DFT results

Formula  Symmetry  System  measured  Method  Remark  Total magnetic moment per atom [μB/atom]
NaTiSSe  Pmm2, orthorhombic  -  -  PBEsol  -  0.23
ScNiBi  F-43m, cubic  cell parameters taken from ScNiSb  -  LDA  -  0.00
μ-Ta7Fe6  -  -  -  PBEsol  -  0.49
Mn3Ni3Sn2  Pm  -2.4% uniaxial strain along [100]  unstrained Ni1.5Mn1.5Sn (alloy, Fm-3m): saturation moment per atom 1 μB (3 K, SQUID M(H) extrapolated from 7 T to zero field)  r2SCAN  -  0.59
MnNbP2  P-3m1, trigonal  at 4.5 GPa  -  rSCAN  -  0.56
W2TiVO8  Immm, orthorhombic  (001) in-plane biaxial strain of +2.4%  -  r2SCAN  not the ground state  0.25
Fe2CoPt  Pmmm, orthorhombic  -  -  TPSS  -  1.84
MoVS3Se  P3m1, trigonal  (0001) in-plane biaxial strain of -2.4%  -  PBE+D3(BJ)  -  0.11
CaNiSb  I41md, tetragonal  -  -  PBE  -  0.00
TiFeRuO5  P-1, triclinic  -  -  r2SCAN  -  0.33
FeCoB2  P21/m, monoclinic  -  -  PBEsol  -  0.26
MnZnCl4  Cmmm, orthorhombic  -  -  PBE+U  -  0.83
KNa2VO3  Pnma  -  -  r2SCAN  -  0.00
Mn2As  P-62m  on the lattice of Mn2P  -  PBE  -  1.17
CaMn3Te4  P-3m1, trigonal  -  -  PBEsol  not the ground state  1.51
SmS  Fm-3m, cubic  -  -  WC  -  2.92
NiO  -  2D form, cell parameters taken from CuO  -  WC  -  0.57
paramelaconite (Cu4O3)  -  (001) in-plane biaxial strain of +2.4%  -  LDA  -  0.08
V4AlSe8  F-43m, cubic  -  -  PBEsol  -  0.38
Fe7O8  R-3m, rhombohedral  -  -  r2SCAN  -  0.30
L12 Ni3Fe  Pm-3m, cubic  (110) in-plane biaxial strain of +2.4%  unstrained Fe0.25Ni0.75 (Pm-3m): saturation moment per atom 1.22 μB (single crystal, 300 K, atomically ordered, volume magnetization)  PBEsol  -  1.18
MnFeNi  Fmm2, orthorhombic  -  -  RPBE  -  0.00
Fe2Co7Ni  P3m1, trigonal  +4.5% (0001) biaxial strain, out-of-plane dimension fixed  -  PBE  -  1.78
LaYCo4P4  C2/m, monoclinic  (001) in-plane biaxial strain of +1%  -  PBE  -  0.31